PtSi<sub>2</sub> (Pnnm) by r2SCAN+rVV10+SOC → density of states within about 0.4 eV of the Fermi level 0.299 states/eV per atom
W<sub>3</sub>P<sub>2</sub>N (R32) by DFT (r2SCAN) → volume 13 Å³/atom
ordered CsNa<sub>0.5</sub>Li<sub>1.5</sub>As (Pm) by hybrid DFT (HSE06) → computed widest gap near the Fermi level 1.140 eV, computed gap between filled and empty levels 1.140 eV
Mg2CdHg5S8 (I-42m) by PBEsol+D3 → mean electron effective mass 0.08 m_e
Cu<sub>2</sub>CdSiTe<sub>4</sub> (Fmm2) by MN15 → computed band gap 2.6 eV
CdSnCl<sub>6</sub> (R-3) by DFT-LDA → mean electron effective mass 0.42 m_e
HfNi<sub>2</sub>Te<sub>3</sub>(110) surface (C2/m), 11.2 Å thick film by DFT (PBEsol) → work function 4.6 eV
Rh<sub>3</sub>Pt (P4/mmm) by DFT (r2SCAN) → formation energy 0.0 eV/atom
Nb<sub>2</sub>VNi (Ama2) by DFT (r2SCAN) → transverse speed of sound in a polycrystal 3.231 km/s, elastic Debye temperature 435.8 K
LaPdAuSn<sub>2</sub> (P4/nmm) by MGGAC → density of states within about 0.2 eV of the Fermi level 0.378 states/eV per atom
Be<sub>2</sub>Zn<sub>3</sub>Se<sub>5</sub>(11-20) surface (R3m), 3.8 Å thick film by r2SCAN+SOC (remark: doubtful: it includes the strain energy of another functional's geometry) → surface energy 0.3 J/m2
Ir<sub>3</sub>Pt (P4/mmm), Fe substitutional on Pt, 1 of 8 replaced by DFT (r2SCAN) → density of states within about 0.4 eV of the Fermi level 0.970 states/eV per atom, spin polarisation near the Fermi level 0.33 %, net spin moment of the cell 4.057 μB, largest spin moment on one atom 3.417 μB
1T-tin diselenide, Be substitutional on Sn, 1 of 9 replaced by r2SCAN+D3(BJ) → lattice constant a 3.823 Å, lattice constant c 5.865 Å, mean distance from the doped site to its 6 nearest neighbours 2.543 Å, change in volume per atom -5.906 %
BaCu<sub>4</sub>As<sub>2</sub> (R-3m), Sn substitutional on As, 1 of 8 replaced by DFT (r2SCAN) → lattice constant a 4.208 Å, lattice constant c 24.98 Å, mean distance from the doped site to its 7 nearest neighbours 2.652 Å, change in volume per atom 2.023 %
HfRh<sub>2</sub>Ga (P4/mmm), Pd substitutional on Rh, 1 of 16 replaced by hybrid DFT (HSE06) → substitution energy 1.0 eV
La2RhSi3 (P6/mmm) by DFT (r2SCAN) → lattice constant a 8.292 Å, lattice constant c 4.372 Å
Co2Ni2CuRu2 (Pm) by DFT (PBEsol) → volume 12 Å³/atom
YRh<sub>2</sub>Sn (I4/mmm), In substitutional on Sn, 1 of 8 replaced by OFR2 → density of states within about 0.4 eV of the Fermi level 0.436 states/eV per atom
LuNi, (010) film, roughly 8 Å in thickness, outermost Lu sites occupied by Sc by DFT (PBEsol) → density of states within about 0.2 eV of the Fermi level 0.812 states/eV per atom
ullmannite-type IrSbS, F substitutional on S, 1 of 8 replaced by DFT (r2SCAN) (remark: doubtful: the moment doesn't fit the electron count, so bands are partly filled on this k-mesh) → net spin moment of the cell 0.851 μB, largest spin moment on one atom 0.175 μB
PtNi<sub>3</sub>Al<sub>4</sub>(100) surface (I4/mmm), 10.3 Å thick film by BEEF-vdW → density of states within about 0.2 eV of the Fermi level 0.496 states/eV per atom
SrZn<sub>2</sub>P<sub>2</sub>(11-20) surface (P-3m1), 4.0 Å thick film by DFT (PBEsol) → ionization energy 4.2 eV; vs lab value: SrZn2P2 (P-3m1): ionisation energy = 5 eV (powder, photoelectron yield spectroscopy)
elpasolite Rb<sub>2</sub>KNiF<sub>6</sub>, neutral Rb-on-K antisite, 40-site supercell, all Δμ = 0 relative to the elemental phases by DFT (PBEsol) → formation energy 0.2 eV
Co<sub>3</sub>Cu<sub>4</sub>(010) surface (Imm2), 8.9 Å thick film by DFT (r2SCAN) → net magnetic moment 0.8 μB/atom
MgCu2SiS4 (Pmn21), Pd substituting for Si, 1 in 4 by DFT (r2SCAN) → substitution energy 2.9 eV
EuAgSeF(100) surface (P4/nmm), 10.2 Å thick film by DFT (PBEsol) → net magnetic moment 1.7 μB/atom
BaSbAs2 (C2/m) by hybrid DFT (HSE06) → density of states within about 0.4 eV of the Fermi level 0.043 states/eV per atom
ScAg<sub>4</sub>(110) surface (I4/m), 4.6 Å thick film by AM05 (remark: doubtful: it includes the strain energy of another functional's geometry) → surface energy 1.4 J/m2
CaGa<sub>4</sub>O<sub>7</sub> (C2/c), Ir substitutional on Ga (site 2 of 2), 1 of 8 replaced by hybrid DFT (HSE06) → computed widest gap near the Fermi level 2.047 eV, computed gap between filled and empty levels 2.047 eV
MgZrSn(001) surface (P4/nmm), 7.8 Å thick film by DFT (PBEsol) → surface energy 1.3 J/m2
HfCu<sub>2</sub>Si<sub>2</sub> (I4/mmm) by DFT (PBEsol) (remark: without LO-TO splitting) → highest zone-center phonon frequency 542 cm-1
Hf3Ti2Ge3 (P63/mcm), neutral Ge interstitial, 32-atom cell by DFT (PBEsol) → density of states within about 0.4 eV of the Fermi level 0.533 states/eV per atom